Calculated properties

vdW-DF2 run on antifluorite K₂Se in Fm3̄m, no. 225 finished: energy of formation = -1.26 eV per atom [observed: formation enthalpy -373 kJ/mol (CaF2 structure (C1), 298 K)]
revPBE+D3 run on SSiZr in P4/nmm, no. 129 finished: energy of formation = -1.44 eV per atom
r²SCAN+D3 run on orthorhombic Ruddlesden–Popper La₄Ni₃O₁₀ in Cmce, no. 64 finished: energy of formation = -2.73 eV per atom
LAK run on GaS₉SbTb₄ in Aea2, no. 41 finished: energy of formation = -1.79 eV per atom
PBE run on AgCs₂F₄ in Cmce, no. 64 finished: energy of formation = -2.10 eV per atom
r²SCAN0 run on Ba₃MgO₉Sb₂ in P6₃/mmc, no. 194 finished: energy of formation = -2.54 eV per atom
SCAN run on CsCl-type RuZr finished: energy of formation = -0.79 eV per atom [observed: formation enthalpy -150 kJ/mol, or -0.79 eV/atom (calorimetry)]
MS2 run on CaP₂Zn₂ in P3̄m1, no. 164 finished: energy of formation = -0.70 eV per atom
revPBE+D3 run on LaAuSb2 in P4/nmm finished: energy of formation = -0.81 eV per atom
rVV10 run on KNb₃O₈ in Cmcm, no. 63 finished: energy of formation = -2.81 eV per atom
r²SCAN+D4 run on Fe₄LaSb₁₂ in Im3̄, no. 204 finished: energy of formation = -0.16 eV per atom
revTPSS run on Bi₄Ce₃Pd₃ in I4̄3d, no. 220 finished: energy of formation = -0.80 eV per atom
revPBE+D3 run on GdSi in Pnma, no. 62 finished: energy of formation = -0.93 eV per atom
HSE06 run on spinel Cr₂HgSe₄ finished: energy of formation = -0.74 eV per atom
PBE run on tetragonal perovskite BaO₃Ti finished: energy of formation = -3.10 eV per atom [observed: formation enthalpy -1659.8 kJ/mol (298 K)]
optB86b-vdW run on Br₃CsMn in P6₃/mmc, no. 194 finished: energy of formation = -1.30 eV per atom
PBEsol run on C14 Cr₂Ti finished: energy of formation = -0.09 eV per atom
r²SCAN run on spinel Cr₂NiO₄ in Fd3̄m, no. 227 finished: energy of formation = -2.06 eV per atom [observed: formation enthalpy -1375.7 kJ/mol (cubic, 298 K)]
LAK run on B20 FeGe in P2₁3, no. 198 finished: energy of formation = 0.27 eV per atom
r²SCAN+D3 run on AlAs finished: energy of formation = -0.60 eV per atom [observed: formation enthalpy -0.603 eV/atom (298 K)]
r²SCAN+rVV10 run on BaSn2S5 in Pccn finished: energy of formation = -1.05 eV per atom
HSE06 run on γ-N₄Si₃ in Fd3̄m, no. 227 finished: energy of formation = -1.05 eV per atom [observed: formation enthalpy -1.149 eV/atom (powder, oxide melt drop solution calorimetry)]
vdW-DF3-opt2 run on hexagonal PbPt finished: energy of formation = -0.20 eV per atom [observed: formation enthalpy -69.39 kJ/mol (high-temperature direct synthesis calorimetry)]
HSE06 run on B₃Ca₅FO₉ in Cm, no. 8 finished: energy of formation = -3.10 eV per atom
r²SCAN+D4 run on hexagonal GeO₂ finished: energy of formation = -1.80 eV per atom [observed: formation enthalpy -131.7 kcal/mol, or -1.904 eV/atom (quartz type)]
r²SCAN run on BiCu₃S₃ in P2₁2₁2₁, no. 19 finished: energy of formation = -0.29 eV per atom [observed: formation enthalpy -209.9 kJ/mol (298 K, EMF)]
PBE run on B₃Ca₄LaO₁₀ in Cm, no. 8 finished: energy of formation = -2.98 eV per atom
rVV10 run on ordoñezite (O₆Sb₂Zn) finished: energy of formation = -1.50 eV per atom
r²SCAN run on monoclinic Ni₃Ta finished: energy of formation = -0.34 eV per atom
r²SCAN, corrected for spin-orbit coupling run on B2 YIr in Pm-3m finished: energy of formation = -0.84 eV per atom [observed: formation enthalpy -132 kJ/mol, or -0.683 eV/atom (powder, direct synthesis calorimetry at 1473 K)]
PBEsol run on tetragonal γ-AlLiO₂ finished: energy of formation = -2.75 eV per atom [observed: formation enthalpy -1190 kJ/mol (298 K, Kubaschewski's thermochemical tables)]
revTPSS run on perovskite O₃ScTb finished: energy of formation = -3.61 eV per atom